DFT results

Cd2SSe, sheet by PBEsol (remark: doubtful) -> conduction band minimum below the vacuum level 4.6 eV
CrMoCN (P3m1), (0001)-plane biaxial strain: +2% by PBEsol -> magnetization M 0.2 μ_B/atom
Al2Mo (Fm-3m), at the lattice parameters of Al2Cu by PBEsol -> mean density of states in a window of roughly ±0.2 eV centred on E_F 1.092 states/eV per atom, average v_F 3.586 10⁵ m/s, DOS spin polarization near E_F -9.38 %
ZrTaSi2 (Pmm2) by PBE -> a-axis length 3.733 angstrom, unit-cell parameter b 3.813 angstrom, c 4.771 angstrom, density 8.030 g/cm³, mean distance to the closest neighbouring atom 2.670 angstrom
perovskite-type LaRh3B, ε_[001] = +2.25%, uniaxial by r2SCAN (remark: without LO-TO splitting) -> highest optical phonon frequency at Γ 467 cm⁻¹
SiO2 (P6422) by r2SCAN+rVV10 -> calculated direct gap E_g,dir 6.371 eV; vs measured: SiO2 (P42/mnm): optical gap = 8.75 eV (single crystal, 290 K, optical absorption threshold)
cubic SrMoO3 (Pm-3m) by HSEsol -> calculated E_gap 0.0 eV
Mg2CeLa (Fm-3m), (001)-plane biaxial strain: -1% by PBEsol -> magnetization M 0.2 μ_B/atom
orthorhombic MgSiN2 (Pna2_1) by MACE-MPA-0+D3(BJ) (machine-learned potential) -> cell volume per atom 11 Å^3/atom
TaWCo (P3m1) by PET-OMat-S (machine-learned potential) (remark: without LO-TO splitting) -> highest optical phonon frequency at Γ 213 cm⁻¹
ordered Sn0.375Si0.125Ge0.5 (P-43m), (001)-plane biaxial strain: -1.2% by GFN1-xTB (tight binding) -> cell volume per atom 26 Å^3/atom
CuAlCr2S6 (R3) by PBE -> largest local spin magnetic moment μ_spin 2.450 Bohr magnetons
L10 NiCu, (001)-plane biaxial strain: -2.4% by PBEsol -> cell volume per atom 11 Å^3/atom
Na4Co4PAs3 (Pmm2) by LDA (remark: doubtful: it includes the strain energy of another functional's geometry) -> ΔH_f -0.4 eV/atom
Sn2GeS3 (P-3m1) by PBE -> density 4.831 g/cm³, mean distance to the closest neighbouring atom 2.834 angstrom, a-axis length 4.033 angstrom, c 9.911 angstrom, average distance from the S site to its 6 nearest neighbors 2.857 angstrom
PbSiCSn (R3m), at the lattice parameters of GeSiCSn by SCAN -> mean density of states in a window of roughly ±0.2 eV centred on E_F 0.325 states/eV per atom, average v_F 9.379 10⁵ m/s
MgScGaO4 (R3m), ε_[0001] = +3%, uniaxial by PBE -> calculated E_gap 3.0 eV
zinc-blende CuCl, (110)-plane biaxial strain: -0.75% by PBE+D3(BJ) -> energy relative to the unstrained structure 0.414 meV atom⁻¹, direction-averaged in-plane stress σ_ip (positive for tension) -0.360 GPa
ordered Sn0.25Ge0.75 (C2/m) by PBEsol -> calculated E_gap 0.0 eV
La2NiGeO6 (P4/mmm) by SCAN -> mean density of states in a window of roughly ±0.2 eV centred on E_F 0.034 states/eV per atom, DOS spin polarization near E_F 0.51 %
ordered Hf0.5Zr0.5S2 (P-3m1), (0001)-plane biaxial strain: +4.5% by PBE+D3(BJ) (remark: doubtful) -> ε(0) 37
ZrWN2 (R-3m) by r2SCAN -> mean density of states in a window of roughly ±0.2 eV centred on E_F 0.443 states/eV per atom
LaMnCrIr2As12 (P-1) by PBE -> cell volume per atom 19 Å^3/atom
BaCu3Ga4 (P4/mmm) by WC -> mean density of states in a window of roughly ±0.2 eV centred on E_F 0.451 states/eV per atom